{"compound": "monoclinic In5Al3P4As4", "space_group": "Cm, no. 8", "method": "DFT (PBEsol)", "remark": "without LO-TO splitting", "maximum zone-center phonon frequency (no LO-TO splitting) [cm-1]": 402}
{"compound": "cubic K2TaSbO6", "space_group": "Fm-3m, no. 225", "method": "DFT (r2SCAN)", "remark": "without LO-TO splitting", "maximum zone-center phonon frequency (no LO-TO splitting) [cm-1]": 887}
{"compound": "VNiSi", "space_group": "F-43m", "method": "MACE-MPA-0 (machine-learned potential)", "remark": "without LO-TO splitting", "maximum zone-center phonon frequency (no LO-TO splitting) [cm-1]": 309}
{"compound": "trigonal GaBP2", "space_group": "P3m1, no. 156", "system": "ε_biax = -1.6% in the (0001) plane", "method": "PBE+D3(BJ)", "remark": "without LO-TO splitting", "maximum zone-center phonon frequency (no LO-TO splitting) [cm-1]": 718}
{"compound": "CsCl-type RuAl", "system": "ε_biax = +0.75% in the (111) plane", "method": "DFT (PBEsol)", "remark": "without LO-TO splitting", "maximum zone-center phonon frequency (no LO-TO splitting) [cm-1]": 328}
{"compound": "MgGeN2", "space_group": "R3m", "system": "-0.75% biaxial strain in the (0001) plane", "method": "DFT (PBEsol)", "remark": "without LO-TO splitting", "maximum zone-center phonon frequency (no LO-TO splitting) [cm-1]": 828}
{"compound": "tetragonal HfVO4", "space_group": "I41md, no. 109", "method": "MACE-MPA-0 (machine-learned potential)", "remark": "without LO-TO splitting", "maximum zone-center phonon frequency (no LO-TO splitting) [cm-1]": 761}
{"compound": "trigonal ordered Cd0.5Zn0.5Te", "space_group": "P3m1, no. 156", "system": "ε_biax = -1.5% in the (0001) plane", "method": "DFT-LDA", "remark": "without LO-TO splitting", "maximum zone-center phonon frequency (no LO-TO splitting) [cm-1]": 184}
{"compound": "wurtzite InP", "space_group": "P63mc", "observed": "InP (zinc blende (B3), F-43m): highest zone-centre phonon 306.9 cm⁻¹ (confocal micro-Raman)", "method": "DFT (PBEsol)", "remark": "without LO-TO splitting", "maximum zone-center phonon frequency (no LO-TO splitting) [cm-1]": 329}
{"compound": "trigonal Zr3Mo2VN6", "space_group": "P3m1, no. 156", "method": "SevenNet-l3i5 (machine-learned potential)", "remark": "without LO-TO splitting", "maximum zone-center phonon frequency (no LO-TO splitting) [cm-1]": 616}
{"compound": "monoclinic LuScIn2N4", "space_group": "Cm, no. 8", "method": "PET-OMAD-S (machine-learned potential)", "remark": "without LO-TO splitting", "maximum zone-center phonon frequency (no LO-TO splitting) [cm-1]": 557}
{"compound": "trigonal Ga2AlAs3", "space_group": "P3m1, no. 156", "method": "GFN1-xTB (tight binding)", "remark": "without LO-TO splitting", "maximum zone-center phonon frequency (no LO-TO splitting) [cm-1]": 328}
{"compound": "hcp Ru", "system": "ε_biax = +0.5% in the (0001) plane", "method": "PET-OMat-S (machine-learned potential)", "remark": "without LO-TO splitting", "maximum zone-center phonon frequency (no LO-TO splitting) [cm-1]": 245}
{"compound": "tetragonal ordered Ge0.25Si0.75", "space_group": "P-4m2, no. 115", "system": "ε_biax = -4.5% in the (001) plane", "observed": "Ge0.25Si0.75 (diamond-type random alloy, Fd-3m): highest zone-centre phonon 502 cm⁻¹ (film, 300 K, Raman scattering)", "method": "DFT (PBEsol)", "remark": "without LO-TO splitting", "maximum zone-center phonon frequency (no LO-TO splitting) [cm-1]": 504}
{"compound": "Ta2SiS", "space_group": "Amm2", "method": "PET-OMat-S (machine-learned potential)", "remark": "without LO-TO splitting", "maximum zone-center phonon frequency (no LO-TO splitting) [cm-1]": 467}
{"compound": "trigonal Ga6AsN5", "space_group": "P31m, no. 157", "method": "SevenNet-0 (machine-learned potential)", "remark": "without LO-TO splitting", "maximum zone-center phonon frequency (no LO-TO splitting) [cm-1]": 477}
{"compound": "trigonal Hg2Cd2S3Se", "space_group": "P3m1, no. 156", "method": "PBE+D3", "remark": "without LO-TO splitting", "maximum zone-center phonon frequency (no LO-TO splitting) [cm-1]": 281}
{"compound": "trigonal ordered Sn0.25Ge0.75", "space_group": "P-3m1, no. 164", "system": "ε_biax = -0.8% in the (0001) plane", "method": "DFT (PBEsol)", "remark": "without LO-TO splitting", "maximum zone-center phonon frequency (no LO-TO splitting) [cm-1]": 273}
{"compound": "CsCl-type NiAl", "system": "uniaxial strain ε = +1% along [111]", "method": "DFT (PBE)", "remark": "without LO-TO splitting", "maximum zone-center phonon frequency (no LO-TO splitting) [cm-1]": 292}
{"compound": "wurtzite InAs", "space_group": "P63mc", "observed": "InAs (P63mc): highest zone-centre phonon 217.2 cm⁻¹ (nanostructure, 78 K, Raman scattering)", "method": "DFT (PBEsol)", "remark": "without LO-TO splitting", "maximum zone-center phonon frequency (no LO-TO splitting) [cm-1]": 212}
{"compound": "monoclinic AuAg3Sn4", "space_group": "P2/m, no. 10", "method": "SevenNet-l3i5 (machine-learned potential)", "remark": "without LO-TO splitting", "maximum zone-center phonon frequency (no LO-TO splitting) [cm-1]": 152}
{"compound": "tetragonal ordered Hf0.5Zr0.5O2", "space_group": "P-4m2, no. 115", "system": "ε_biax = -0.75% in the (001) plane", "method": "PET-OMat-S (machine-learned potential)", "remark": "without LO-TO splitting", "maximum zone-center phonon frequency (no LO-TO splitting) [cm-1]": 655}
{"compound": "YTaO4", "space_group": "I-4m2", "observed": "YTaO4 (C2/c): highest zone-centre phonon 825 cm⁻¹ (powder, Raman at room temperature)", "method": "MACE-MPA-0 (machine-learned potential)", "remark": "without LO-TO splitting", "maximum zone-center phonon frequency (no LO-TO splitting) [cm-1]": 671}
{"compound": "tetragonal Si3C", "space_group": "P-4m2, no. 115", "method": "DFT (PBE)", "remark": "without LO-TO splitting", "maximum zone-center phonon frequency (no LO-TO splitting) [cm-1]": 609}